{"compound": "Mg16 Sr3", "space_group": "#194", "system": "(21-30) face", "method": "r2SCAN meta-GGA", "surface energy per unit area [J/m²]": 0.74}
{"compound": "La2ZnSnBi3", "space_group": "P-4m2", "method": "r²SCAN+rVV10", "volume [Å³ per atom]": 29.9}
{"compound": "Ag1 N48 W23", "space_group": "#5", "method": "r2SCAN meta-GGA", "volume [Å³ per atom]": 21.0}
{"compound": "B1 Lu1 Pt2", "space_group": "#180", "method": "r2SCAN meta-GGA", "net spin moment [μ_B/atom]": 0.00}
{"compound": "Ba2 Cu2 Hf1 Se5", "space_group": "#12", "system": "(10-1) face", "method": "r²SCAN+rVV10", "VBM depth below vacuum [eV]": 4.70}
{"compound": "zinc telluride", "space_group": "#181", "observed": "ZnTe (F-43m): volume = 28.22 Å³/atom (diffraction)", "method": "r²SCAN+rVV10", "volume [Å³ per atom]": 25.5}
{"compound": "Cu2 Sn1 Zr1", "space_group": "#194", "system": "(10-13) face", "method": "DFT (PBEsol)", "surface energy per unit area [J/m²]": 1.65}
{"compound": "Co2HfGa", "space_group": "Fm-3m", "system": "(110) surface", "method": "r2SCAN meta-GGA", "remark": "on (110), next to Co and Hf", "r2SCAN E_act for H2_ads dissociation [eV]": 0.16, "final-state energy for H2 dissociation onto adjacent sites (r2SCAN) [eV]": -1.25, "H2 dissociation TS energy (r2SCAN) [eV]": -0.08}
{"compound": "Pt4Te3I4", "space_group": "P-1", "method": "r²SCAN+rVV10", "mass per unit volume [g/cm^3]": 8.21, "decomposition energy ΔEd (compound minus competing phases) [meV/atom]": 60, "cohesive energy (E_coh) [eV per atom]": 3.69}
{"compound": "Ag2 Cs2 Sn1 Te4", "space_group": "#21", "method": "r²SCAN+rVV10", "net spin moment [μ_B/atom]": 0.00}
{"compound": "Ge1 Os1", "space_group": "#198", "method": "HSE06 hybrid DFT", "theoretical band gap [eV]": 0.94}
{"compound": "Ge2 Ni1 Zr2", "space_group": "#12", "system": "face: (2 0 -1), rich: Ge", "method": "r2SCAN meta-GGA", "E_surf of the most favourable (20−1) termination at the Ge-rich extreme [J/m²]": 1.19, "electron work function of the energetically most favourable (20−1) termination at the germanium-rich extreme [eV]": 4.59}
{"compound": "As1 Cu1 Hf1 Si1", "space_group": "#129", "system": "(113) face", "method": "r²SCAN+rVV10", "surface energy per unit area [J/m²]": 1.75}
{"compound": "Ba3 O7 Zr2", "space_group": "#139", "method": "G0W0@r²SCAN (with r²SCAN's spin-orbit coupling added)", "theoretical spin-orbit-corrected G0W0 minimum direct gap [eV]": 5.39, "theoretical energy of the minimum direct gap above Eg in G₀W₀ with SO coupling [eV]": 0.20}
{"compound": "Ga1 In3 Sb4", "space_group": "#215", "system": "(331) face", "method": "r²SCAN+rVV10", "surface energy per unit area [J/m²]": 0.67}
{"compound": "Ba7 Mn1 O48 Ru16", "space_group": "#157", "method": "r2SCAN meta-GGA", "theoretical band gap [eV]": 0.63}
{"compound": "Cd3 Se4 Zn1", "space_group": "#121", "system": "(102) face", "method": "r²SCAN+rVV10", "VBM depth below vacuum [eV]": 5.95}
{"compound": "Hf2 O1 Zr1", "space_group": "#9", "system": "neutral O vacancy, O-rich growth conditions", "method": "r2SCAN meta-GGA", "formation energy E_f [eV]": 5.83}
{"compound": "Ba2 Si1 Te4", "space_group": "#11", "observed": "density = 5.22 g/cm³ (monoclinic)", "method": "r²SCAN+rVV10", "mass per unit volume [g/cm^3]": 5.20, "decomposition energy ΔEd (compound minus competing phases) [meV/atom]": 3, "cohesive energy (E_coh) [eV per atom]": 4.04}
{"compound": "Nb2C", "space_group": "P-3m1", "system": "dilute Cu solute", "method": "r2SCAN meta-GGA", "solution energy of Cu relative to its pure element [eV]": 2.54, "ΔH_sol(Cu) at saturation [eV]": 2.54, "Cu-induced volume change per dopant atom [Å3]": -3.9, "ΔH_sol(saturation) − ΔH_sol(elemental reference) [eV]": 0.00}
{"compound": "Al15 Bi1 N16 O16 Zn16", "space_group": "#8", "method": "r²SCANh", "volume [Å³ per atom]": 11.2}
{"compound": "N4 Sc1 Zr5", "space_group": "#12", "system": "(100) face", "method": "DFT (PBEsol)", "work function [eV]": 3.31}
{"compound": "Th2S3", "space_group": "Pnma", "system": "(201) surface", "method": "r2SCAN meta-GGA", "surface energy per unit area [J/m²]": 0.88}
{"compound": "scandium oxide", "space_group": "#167", "system": "N interstitial", "method": "the study of a defect (r²SCAN, against HSE06's band edges)", "defect formation enthalpy at mid-gap EF under the growth conditions most favourable to the defect [eV]": 5.33, "energy to form the interstitial from its elemental reservoir at a mid-gap Fermi level [eV]": 4.30}